Calculated properties

DFT-r2SCAN gives Rb2MgMnF6 in Fm-3m a largest atomic moment of 4.26 μB, a magnetisation of 0.00 T and a lead of parallel spins over the best other order of -1 meV per magnetic atom.

DFT-r2SCAN gives tetragonal KBaRuO4 in I4mm, #107 a net moment of 0.00 μB per atom.

DFT-r2SCAN gives orthorhombic W2NiBeSi2 in Cmcm, #63 a net moment of 0.00 μB per atom.

DFT-r2SCAN predicts that tetragonal yttrium sulfofluoride has a shear modulus of 61 GPa and a Young's modulus of 155 GPa.

In the lab, Cu2TiTe3 (C2/m) shows a volume of 22.98 Å³/atom (diffraction). DFT-PBE predicts that monoclinic Cu2TiTe3 in C2/m, #12 has a volume of 23.9 Å³ per atom.

r2SCAN+rVV10 gives Cs2NaAgBr6 in I4/m a density of 4.37 g/cm³, an energy above competing phases of 77 meV/atom and a cohesive energy of 2.72 eV/atom.

HSE06+D3 gives Cu2ZrF6 in P-31m a theoretical least direct gap of 3.12 eV, a density of 4.64 g/cm³ and an energy above competing phases of 179 meV/atom.

r2SCAN with spin-orbit coupling gives half-Heusler ScPdSb in F-43m an overall share of the conduction edge's spins on one axis in r2SCAN of 33 % and a valley splitting of the valence edge in r2SCAN of 0.000 meV.

r2SCAN+U predicts that tetragonal Rb2LiFeF6 in P4/mmm, #123 has an energy of formation of -2.90 eV per atom.

r2SCAN+rVV10 gives RbAs4O6I in P6/mmm a density of 4.53 g/cm³, an energy above competing phases of -47 meV/atom and a cohesive energy of 4.05 eV/atom.

r2SCAN+rVV10 predicts that K4PdP2Br2 in Ima2 has an energy of formation of -1.17 eV per atom.

As measured, Cu3SbSe4 (I-42m) has a volume of 22.59 Å³/atom (diffraction). DFT-r2SCAN gives famatinite-type Cu3SbSe4 a volume of 22.6 Å³ per atom.